compound	symmetry	measured	functional	calculated band gap Eg [eV]
AgCrSe2	R3m	band gap = 0.5 eV (ordered layered phase, single crystal, optical conductivity from reflectivity)	HSE06	1.25
rossite CaV2O6·4H2O	-	-	HSE06	4.58
Li4Cd2P2Se	P-3m1	-	DD-RSH-CAM with spin-orbit coupling	2.35
VHg2TlNa2K2S8	#3	-	HSE06	2.28
Sb4PoTe2	R-3m	-	r2SCAN+D4	0.00
Cr2ZrTe4	P-3m1	-	r2SCAN+rVV10	0.00
ZnCuAgGeSe4	#82	-	HSE06	1.25
PdGaGe2Ir2Te3	#14	-	r2SCAN+rVV10	0.50
NpTh3O8	#217	-	HSE06	3.51
SnV2O7	Pa-3	-	HSE06	4.28
As18H16S22	#2	-	HSE06	2.83
HfAs2O7	#4	-	an optimally tuned hybrid with spin-orbit coupling	7.75
Ga15CdCu16Se16S15At	#1	-	r2SCANh	1.52
Ta8CuY4NaCs2O28	#5	-	HSE06	3.08
Mg2P3Br	#15	-	HSE06	2.45
Al8CuBi23O48	#1	-	r2SCANh	1.68